Calculated properties

crystal	space group	experiment	theory	volume [Å³ per atom]
trirutile FeNiLiF<sub>6</sub>	P4<sub>2</sub>nm, no. 102	-	r²SCAN	11
Au<sub>2</sub>ThSi<sub>2</sub>	I4/mmm, no. 139	-	PBE	19
WPbO<sub>4</sub>	I4<sub>1</sub>/amd, no. 141	WPbO4 (I41/a): volume 14.91 Å³/atom (1 K, diffraction)	r²SCAN	17
PdBaPo	P6<sub>3</sub>/mmc, no. 194	-	r²SCAN	31
SiB<sub>2</sub>O<sub>5</sub>	I-4, no. 82	-	r²SCAN	25
TiBe2Si2	P-3m1	-	r²SCAN	13
orthorhombic inverse perovskite Sr<sub>3</sub>SiO	-	volume 25.54 Å³/atom (diffraction)	r²SCAN	26
Ni<sub>13</sub>Li<sub>6</sub>Si<sub>6</sub>O<sub>32</sub>	C2/m, no. 12	-	r2SCAN+U	9
Be<sub>5</sub>Pt	F-43m, no. 216	-	r²SCAN	9
Hg<sub>2</sub>SiSe<sub>4</sub>	I-4, no. 82	-	r2SCAN+rVV10	26
Pd2CuIn	Pmmn	-	r²SCAN	15
SnAuTa<sub>6</sub>	Pm-3, no. 200	-	PBE	18
PtTl<sub>6</sub>I<sub>4</sub>	Im-3m, no. 229	-	r2SCAN+rVV10	40
Ti2OF5	I4/mmm	-	r²SCAN	14
Na<sub>2</sub>TeO<sub>4</sub>	P2/c, no. 13	Na2TeO4 (Pbcn): volume 13.22 Å³/atom (diffraction)	PBE	16
Zn<sub>26</sub>Sr<sub>40</sub>Ba<sub>9</sub>	P2/m, no. 10	-	PBEsol	39